Stillinger-Weber (force field) gives Cd4STeSe2 [Pc] a transverse speed of sound in a polycrystal of 2.301 km/s and an elastic Debye temperature of 249.6 K.

LAK predicts that Ag2Rh3Zn intermetallic [P4/mmm] (on the lattice of Ag2Cu3Zn) has a density of states within about 0.2 eV of the Fermi level of 0.963 states/eV per atom, a spin polarisation near the Fermi level of -48.92 % and a largest spin moment on one atom of 0.965 μB.

HSE06 predicts that InGeSbI6 [P312] has a calculated band gap of 1.48 eV.

MACE-MPA-0 (machine-learned potential) gives Mg6CdZnTe8 (magnesium cadmium zinc telluride) [P4/mmm] a bulk modulus of 43 GPa.

r2SCAN predicts that TaCuNi intermetallic [P6_3/mmc] (on the lattice of TaIrNi) has a resistivity times mean free path, ρλ (in the basal plane) of 13.20 10⁻¹⁶ Ω m² and a resistivity times mean free path, ρλ (along c) of 6.340 10⁻¹⁶ Ω m².

PET-MAD-S 1.6 (machine-learned potential) gives Ge4SnSSe4 [R3m] (+1.5% uniaxial strain along [1-100]) (remark: without LO-TO splitting) a highest zone-center phonon of 256 cm⁻¹.

HSE06 predicts that Ca2Si (calcium silicide) [Fm-3m] has a lowest optical phonon at the zone centre (negative if imaginary) of 195.6 cm⁻¹.

Experimentally, SnO2 (P42/mnm) has a highest zone-centre phonon of 773 cm⁻¹ (rutile (cassiterite), Raman). rev-vdW-DF2 predicts that rutile SnO2 [P42/mnm] (remark: without LO-TO splitting) has a highest zone-center phonon of 737 cm⁻¹.

PBEsol gives Pt2CuAg5 intermetallic [I4/mmm] a density of states within about 0.4 eV of the Fermi level of 0.355 states/eV per atom, a shear modulus (Hill average) of 43.96 GPa, a Young's modulus (Hill average) of 120.8 GPa, a highest zone-centre vibration of the computed cell of 210.7 cm⁻¹, an energy of mixing from PtCu3 and PtAg3 in the Pm-3m structure of 42.03 meV/atom and a Poisson's ratio (Hill average) of 0.374.

r2SCAN gives ZrAgAl intermetallic [P-6m2] (-0.75% uniaxial strain along [0001]) a volume of 18.6 Å³ per atom.

As measured, MgO (Fm-3m) has a Debye temperature of 940 K. As measured, MgO (periclase, Fm-3m) has a transverse speed of sound of 6.01 km/s. As measured, MgO (rock salt, Fm-3m) has a longitudinal speed of sound of 9.709 km/s (293 K, Hill average of single-crystal constants, resonance). PET-OMAD-S (machine-learned potential) gives sodalite-type MgO a longitudinal speed of sound in a polycrystal of 7.763 km/s, a transverse speed of sound in a polycrystal of 3.688 km/s and an elastic Debye temperature of 505.5 K.

In experiments on AlCu3 (bcc, Im-3m), the Young's modulus is 81.4 GPa (polycrystal, 873 K). r2SCAN gives AlCu3 [Pmmm] a density of states within about 0.2 eV of the Fermi level of 0.273 states/eV per atom, a mean Fermi velocity of 10.78 10⁵ m/s, a shear modulus (Hill average) of 46.50 GPa, a Young's modulus (Hill average) of 126.4 GPa, a Poisson's ratio (Hill average) of 0.359 and a longitudinal speed of sound in a polycrystal of 5.327 km/s.